First-principles data

When tetragonal CaNi2Sb2O4Se2 (I4/mmm) is calculated with rev-vdW-DF2, the V/N is 16.4 Å³ per atom.
We ran HSE06+D3(BJ) on triclinic C3H6N8 (P-1) (1 GPa) (remark: doubtful: the cell isn't fully relaxed) and found that its V/N is 8.2 Å³ per atom. Experimentally, C3H6N8 (P-1) at ambient pressure has a volume of 8.57 Å³/atom (150 K, diffraction).
We ran SevenNet-0 (machine-learned potential) on Ba2ZrS2Te2 (I4/mmm) (-3% uniaxial strain along [001]) and found that its V/N is 31.7 Å³ per atom.
We ran r2SCAN+rVV10 on monoclinic SnTiSe3Te (Cm) and found that its V/N is 26.3 Å³ per atom.
When trigonal Ga2Al4N3As3 (P3m1) (+1.6% uniaxial deformation along [1-100]) is calculated with PBEsol, the V/N is 16.3 Å³ per atom.
When KTaO3 (Pm-3m) is calculated with r2SCAN+SOC, the V/N is 12.7 Å³ per atom. In the lab, it shows a volume of 12.69 Å³/atom (298 K, diffraction).
We ran r2SCAN on Mg2Rh2Ga3 (C2/m) and found that its V/N is 16.6 Å³ per atom.
When rhombohedral ZnGa2SnO6 (R3) (+3% uniaxial deformation along [11-20]) is calculated with HSE06, the V/N is 10.6 Å³ per atom.
We ran PET-OMAD-S (machine-learned potential) on orthorhombic BaCaCdSb2 (Cmc2_1) (+1% uniaxial deformation along [100]) and found that its V/N is 32.1 Å³ per atom.
When orthorhombic ScPtAuCu (Pmmm) (biaxial ε_∥ = +2.25%, (001) plane) is calculated with SevenNet-0 (machine-learned potential), the V/N is 16.5 Å³ per atom.
When BF2 (P21/c) (at 2 GPa) is calculated with HSE06+D3, the V/N is 11.9 Å³ per atom. When BF2 (P21/c) at ambient pressure is measured, the volume is 14.07 Å³/atom (diffraction).
We ran SevenNet-l3i5+D3(BJ) (machine-learned potential) on monoclinic Cd5BeS3Te3 (Cm) (biaxial ε_∥ = -1.2%, (001) plane) and found that its V/N is 27.1 Å³ per atom.
When NaPb2GaO4 (I-42m) is calculated with HSE06, the V/N is 17.6 Å³ per atom.
We ran HSE06 on orthorhombic Mn2Mg5Ga (Pbam) and found that its V/N is 20.0 Å³ per atom.
We ran PBEsol on trigonal RbCuInF6 (P-31c) and found that its V/N is 17.6 Å³ per atom.
When orthorhombic CoPd (Pmma) (biaxial ε_∥ = +3%, (001) plane) is calculated with SevenNet-l3i5 (machine-learned potential), the V/N is 13.9 Å³ per atom.